Calculated properties

Task: estimate the DFT-PBEsol result for PbCrF6 (R-3m).
Answer: average volume per atom 13 A^3/atom

Q: What does BEEF-vdW give for Mg8Cu5AuGe2 (C2/m) (at 8 GPa)?
A: The average volume per atom is 15 A^3/atom.

Q: What does DFT-PBEsol give for Ta6W5Ru (Immm)?
A: The average volume per atom is 16 A^3/atom.

Q: What does WC give for ScTaMoIr (F-43m)?
A: The average volume per atom is 16 A^3/atom.

Task: estimate the DFT-r2SCAN result for Al2SSe2 (I4_1md) (under 2 GPa).
Answer: average volume per atom 26 A^3/atom

Q: What does DFT (LDA) give for MgGa2SiN4 (Pmm2)?
A: The average volume per atom is 11 A^3/atom.

Task: estimate the DFT-PBEsol result for MnGaSbS (R3m) (remark: not the ground state).
Answer: average volume per atom 25 A^3/atom

Task: estimate the SOGGA result for Y2AsSb (P3m1) (under 3 GPa).
Answer: average volume per atom 25 A^3/atom

Q: What does DFT-PBEsol give for Co4Si (I4/m) (ferromagnetic (001) planes stacked antiferromagnetically)?
A: The average volume per atom is 10 A^3/atom.

Q: What does DFT-PBEsol give for RbKMoCl4Br2 (C2) (+1.2% strain applied along the [001] axis)?
A: The average volume per atom is 28 A^3/atom.

Q: What does DFT-r2SCAN give for Cs6OSe2 (P-3m1) (at 1 GPa)?
A: The average volume per atom is 37 A^3/atom.

Task: estimate the DFT-r2SCAN result for AgC2N3 (silver dicyanamide) (Pnma).
Answer: average volume per atom 15 A^3/atom
When AgC2N3 (Pnma) is measured, the volume is 14.53 Å³/atom (diffraction).

Task: estimate the r²SCAN-L result for Ca2Rh3Pt (R-3m) (under 5 GPa).
Answer: average volume per atom 18 A^3/atom

Task: estimate the MACE-MPA-0 (machine-learned potential) result for LaAu2CdGa2 (P-3m1) (-1.5% uniaxial strain along [0001]).
Answer: average volume per atom 21 A^3/atom

Task: estimate the MACE-MPA-0 (machine-learned potential) result for TlGaO2 (Ima2).
Answer: average volume per atom 17 A^3/atom

Q: What does PET-OMat-S (machine-learned potential) give for TaHf7N4 (P3m1) ((0001)-plane biaxial strain: +0.8%)?
A: The average volume per atom is 15 A^3/atom.

Task: estimate the DFT-HSE06 result for Ru7Ge3Si (P-6m2) (remark: doubtful).
Answer: average volume per atom 15 A^3/atom

Q: What does DFT-r2SCAN give for As4GeS8 (F-43m) (at 4.5 GPa)?
A: The average volume per atom is 21 A^3/atom.

Task: estimate the DFT-PBEsol result for BaAuSn (P-6m2).
Answer: average volume per atom 29 A^3/atom

Q: What does DFT-r2SCAN give for PbSnTe2 (P-1) (atomic ordering with C2/m symmetry)?
A: The average volume per atom is 34 A^3/atom.

Task: estimate the DFT-r2SCAN result for Mo2IrO6 (P-3m1) (remark: not the ground state).
Answer: average volume per atom 10 A^3/atom

Task: estimate the PBEsol+D3(BJ) result for O (C2/m).
Answer: average volume per atom 11 A^3/atom

Task: estimate the r²SCAN+D3(BJ) result for C12H12Br4CuN2 (P-1) (+0.8% biaxial strain in the (100) plane).
Answer: average volume per atom 12 A^3/atom
Experiment gives unstrained C12H12Br4CuN2 (P-1) a volume of 12.62 Å³/atom (120 K, diffraction).

Q: What does DFT-r2SCAN give for Ta3W13 (Amm2) (under 2.5 GPa)?
A: The average volume per atom is 16 A^3/atom.